PBE+D3(BJ) gives CuAu-ordered GaAlN2 (P-4m2) a volume of 11.0 Å³/atom.
MACE-MPA-0 (machine-learned potential) gives Fe5CoPtNi (P4/mmm) (+0.8% uniaxial strain along [010]) a volume of 12.4 Å³/atom.
rev-vdW-DF2 gives tetragonal Zn$_{2}$STe (#115) (-0.75% biaxial strain in the (110) plane) a volume of 24.4 Å³/atom.
PET-OMAD-S (machine-learned potential) gives tetragonal TlReS$_{4}$ (#141) (at 1 GPa) a volume of 27.1 Å³/atom.
MACE-MPA-0 (machine-learned potential) gives trigonal Zn$_{2}$HgS$_{3}$ (#156) a volume of 22.3 Å³/atom.
DFT (PBE) gives monoclinic Ag$_{2}$NiSn (#6) a volume of 17.5 Å³/atom.
MACE-MPA-0 (machine-learned potential) gives rhombohedral Zn$_{2}$SnGeO$_{6}$ (#146) a volume of 11.1 Å³/atom.
DFT (PBE) predicts that rhombohedral InSc$_{3}$O$_{6}$ (#146) (+1% biaxial strain in the (0001) plane) has a volume of 12.4 Å³/atom.
Experiment gives unstrained MgSiO3 (P21/c) a volume of 10.41 Å³/atom (diffraction). SevenNet-l3i5 (machine-learned potential) gives low clinoenstatite MgSiO$_{3}$ (-1.6% biaxial strain in the (010) plane) a volume of 10.6 Å³/atom.
DFT (PBE) gives cubic RhCuAl$_{2}$ (#225) a volume of 13.6 Å³/atom.
DFT (r2SCAN) predicts that trigonal TaNbCN (#156) has a volume of 13.6 Å³/atom.
DFT (PBEsol) predicts that rhombohedral SrGa$_{2}$PbO$_{6}$ (#148) (at 3 GPa) has a volume of 14.1 Å³/atom.
As measured, unstrained Cu2Sb (P4/nmm) has a volume of 16.28 Å³/atom (diffraction). DFT (r2SCAN) predicts that Cu2Sb (P4/nmm) (-1.5% uniaxial strain along [110]) has a volume of 16.1 Å³/atom.
As measured, MnS (F-43m) has a volume of 21.95 Å³/atom (diffraction). DFT (PBEsol) gives rhombohedral MnS (#166) a volume of 16.0 Å³/atom.
Measurements on LuTaO4 (P2/c) find a volume of 11.92 Å³/atom (diffraction). PET-OMat-S (machine-learned potential) predicts that tetragonal LuTaO$_{4}$ (#115) has a volume of 11.2 Å³/atom.
When NbMnSi (P-62m) is measured, the volume is 14.07 Å³/atom (diffraction). DFT (PBEsol) gives hexagonal NbMnSi (#189) a volume of 13.4 Å³/atom.